Formula; Symmetry; System; expt.; Functional; Remark; Calculated band gap Eg [eV]
Sr₃B₂N₄; Pm3̄m, #221; -; -; r²SCAN+rVV10; -; 2.39
monoclinic As₂Se₃; -; -; band gap = 2.1 eV (crystalline); r²SCAN+rVV10; -; 1.48
W₃Zr₂Si₄; Pnma, #62; -; -; r2SCAN; -; 0.00
Ga₂PdDy; Cmcm, #63; -; -; r2SCAN; 4f levels left out; 0.00
hexagonal TiBaO₃; -; -; TiBaO3 (P4mm): band gap = 3.3 eV (n-type); HSE06; -; 3.32
Ir₆Y₁₇LuO₃₆; P1, #1; -; -; r²SCANh; -; 3.54
chalcopyrite AlGaAs₂; -; -; -; DD-r²SCANH with spin-orbit coupling; -; 2.14
Ga₂MnF₆; C2/c, #15; -; -; HSE06; -; 5.31
Nb₂Tl₅S₄Cl₉; Immm, #71; -; -; HSE06 with spin-orbit coupling; -; 2.41
MgTlF₃; P6₃/mmc, #194; -; -; HSE06; -; 5.82
Sr₃CaMg₈P₈O₃₂; P3̄, #147; -; -; PBE0; -; 7.43
NiSnSe; P213; -; -; HSE06; -; 0.00
columbite Nb₂MgO₆; -; -; optical gap = 4.2 eV (single crystal, 15 K, optical absorption edge); HSE06; -; 5.30
W₂LaLiO₈; P1̄, #2; -; -; r2SCAN; -; 3.94
Hf₁₈SiC₁₂O₅; Cm, #8; no spin; -; r2SCAN; -; 0.00
Sc₃₁GaO₆₄; Cm, #8; -; -; HSE06; -; 5.28
Sr₃Sb₂O₈; R3̄m, #166; -; -; r2SCAN; -; 3.44
Sr3Al2N4; Pnna; -; -; HSE06 with spin-orbit coupling; -; 3.05
SbSiTe₃; R3̄, #148; -; band gap = 0.6 eV (powder, optical absorption edge); HSE06; -; 0.76
CdZn2S3; Cmc21; -; -; r2SCAN; -; 2.27
MgB7; Imma; -; band gap = 1.9 eV (single crystal, UV-vis spectroscopy); DD-r²SCANH; -; 2.28
Li3Ni4SbO8; C2/m; -; -; r²SCAN+rVV10; -; 1.68
Hf₈NiZn₇F₄₈; R3̄, #148; -; -; PBE0; -; 7.52
Zr₃Sc₄O₁₂; R3̄, #148; -; -; r2SCAN; -; 4.44